Simulation summary

## SnGeO2 (Pc), +1% biaxial strain in the (010) plane, other dimensions held
DFT-HSE06 results
calculated electronic band gap: 2.4 eV

## Ag2O3 (Fdd2)
DFT-HSE06 results
maximum distance from Ag to its first-shell neighbors: 2.041 Å

## Y4PtAl3 (#25)
DFT-PBEsol results
electronic DOS in a window of about ±0.2 eV centered on the Fermi energy: 0.835 states/eV per atom

## Ti2TaAl3 (#65)
DFT-r2SCAN results
formation energy per atom: -0.4 eV/atom

## HAlS2 (Pmn21)
HSE06+D3(BJ) results
energy at which optical absorption first reaches 10 per micrometre: 5.349 eV
n at 193 nm: 2.879
193 nm extinction coefficient: 1.576

## GaAlSe2 (#187), on the lattice of GaAlTe2
B1WC results
calculated electronic band gap: 0.9 eV

## Sr4PBiSe (I4mm)
SCAN+rVV10 results
electron band mass: 0.10 m_0

## FeAuPdMn (#119)
OFR2 results
electronic DOS in a window of about ±0.2 eV centered on the Fermi energy: 0.597 states/eV per atom
⟨v_F⟩: 3.445 10⁵ m/s
spin polarization near the Fermi level: 35.41 %
maximum local spin moment: 3.743 μ_B

## Sr3SnS (Pm-3m)
PET-MAD-S 1.6 (machine-learned potential) results
V/N: 36 Å³ per atom

## MgLaIrGe2 (#5)
DFT-r2SCAN results
electronic DOS in a window of about ±0.4 eV centered on the Fermi energy: 0.410 states/eV per atom
energy per atom referenced to the I-4m2 atomic arrangement: 14.75 meV/atom

## SnPSe (Pnna)
r2SCAN+rVV10 results
calculated smallest direct gap: 1.601 eV

## BaCd2P2 (#164), -1.5% biaxial strain in the (11-20) plane
DFT-r2SCAN results
remark: without LO-TO splitting
ω_max(Γ): 267 1/cm
measured: unstrained BaCd2P2 (P-3m1): highest zone-centre phonon = 262 cm⁻¹ (powder, Raman)

## carbon bisulfide (#64), at 2 GPa
HSE06+D3 results
V/N: 23 Å³ per atom

## C5FeO5 (#15), at 6 GPa
DFT (LDA) results
remark: doubtful
harmonic mean of the directional hole effective masses: 3.261 m_0

## TiNi2Si6 (#164)
WC results
electronic DOS in a window of about ±0.2 eV centered on the Fermi energy: 0.402 states/eV per atom

## V2MoSe2Te4 (P3m1), on the lattice of Nb2MoSe2Te4
PBEsol+DMFT results
largest persistent d-electron local moment in the paramagnet: 0.798 μ_B
highest instantaneous on-site magnetic moment of the d electrons: 2.010 μ_B
quasiparticle mass enhancement 1/Z: 1.817

## La2AgAuO4 (#2), +2% uniaxial strain along [010]
DFT-HSE06 results
maximum distance from O to its first-shell neighbors: 2.431 Å
average lateral strain: -0.591 %

## MoCu5 (#65)
BLYP results
electronic DOS in a window of about ±0.2 eV centered on the Fermi energy: 0.528 states/eV per atom

## Fe10InSn (C2/m)
DFT-r2SCAN results
V/N: 13 Å³ per atom

## V2CrRh5 (Imm2)
PET-OMat-S (machine-learned potential) results
polycrystalline transverse sound velocity: 3.135 km/s
Debye temperature (elastic): 436.5 K

## Cu3TaS3Te (#160)
DFT-r2SCAN results
V/N: 22 Å³ per atom

## FeCo9Pd2 (#156)
DFT-r2SCAN results
V/N: 12 Å³ per atom

## Cs2KGaF6 (#225)
vdW-DF-cx results
calculated smallest direct gap: 6.453 eV

## Hf4C2AsSe (#187), -2.25% biaxial strain in the (0001) plane, other dimensions held
WC results
electronic DOS in a window of about ±0.2 eV centered on the Fermi energy: 0.295 states/eV per atom

## TaNbPt14 (P-1)
DFT-r2SCAN results
V/N: 15 Å³ per atom

## tetragonal calcium titanium trioxide perovskite, +1.5% uniaxial strain along [110], other dimensions held
SOGGA11 results
remark: doubtful
harmonic mean of the directional hole effective masses: 1.958 m_0

## GdSBr (#129)
DFT-HSE06 results
calculated electronic band gap: 1.5 eV

## Sn7Si2C (#160)
DFT-r2SCAN results
density ρ: 5.210 g/cm3
average nearest-neighbor distance: 2.569 Å
unit-cell edge length a: 4.310 Å
unit cell dimension c: 53.44 Å
mean radius of the first coordination shell around the tin site: 2.712 Å

## SrPbGe2O6 (#225)
rVV10 results
formation energy per atom: -1.9 eV/atom

## hexagonal Gd2O2S (P-3m1), +0.75% biaxial strain in the (11-20) plane
DFT-PBEsol results
V/N: 17 Å³ per atom
measured: unstrained Gd2O2S (P-3m1): volume = 17.15 Å³/atom (293 K, diffraction)

## Zr3WN6 (Cmc21)
PET-OMAD-S (machine-learned potential) results
formation energy per atom: -1.3 eV/atom

## TaW3Pt2 (Cmmm)
DFT-r2SCAN results
remark: doubtful: two programs disagree under PBEsol
unit cell dimension c: 12.91 Å